Computed values

formula & symmetry & functional & mean atomic volume [Å3/atom] & observed \\
\hline
AuHf & P4/nmm, No. 129 & AM05 & 18.7 & - \\
Ba5Nb4O15 & P-3m1 & optB86b-vdW & 14.3 & volume 14.28 Å³/atom (298 K, diffraction) \\